DFT results

We ran r²SCANh on Ti<sub>15</sub>HfSr<sub>4</sub>Ba<sub>12</sub>O<sub>48</sub> (R3m) and found that its calculated bandgap is 3.62 eV. When AgZn3GaS5 (C2221) is calculated with HSE06, the calculated bandgap is 2.52 eV. We ran r²SCAN+rVV10 on Sn<sub>3</sub>InCa<sub>3</sub> (C2/m) and found that its calculated bandgap is 0.00 eV. We ran GW (G0W0 from r²SCAN) on tetragonal zircon BiVO4 (I41/amd) (start: r²SCAN) and found that its calculated bandgap is 4.15 eV. We ran HSE06 on Sb<sub>2</sub>OF<sub>8</sub> (C2/c) and found that its calculated bandgap is 4.92 eV. When Fe<sub>2</sub>Ba<sub>3</sub>O<sub>6</sub> (I4/mmm) is calculated with HSE06, the calculated bandgap is 2.99 eV. When La24BiGa7O48 (Cm) is calculated with r²SCANh, the calculated bandgap is 3.70 eV. When TlAsSe₃ (P2₁) is calculated with r²SCAN+rVV10, the calculated bandgap is 1.14 eV. We ran GW (G0W0 from r²SCAN) on IrSb2 (P21/c) (start: r²SCAN) and found that its calculated bandgap is 0.81 eV. In the lab, it shows a band gap of 0.98 eV (polycrystal, from high-temperature transport measurements). When Ag2InTe3 (Cc) is calculated with HSE06, the calculated bandgap is 0.00 eV. We ran HSE06 on Ba2MgGe2O7 (P-421m) and found that its calculated bandgap is 5.53 eV. We ran HSE06 on CuGeAsS (R3m) and found that its calculated bandgap is 0.45 eV.